DFT (PBE) run on HfPtSi (space group F-43m), P = 16 GPa finished: V/N = 17 Å3/atom [expt.: HfPtSi (Pnma) at ambient pressure: volume = 15.91 Å³/atom (diffraction)]
DFT (LDA) run on YTaBr2Cl6 (space group P1) finished: calculated band gap = 1.5 eV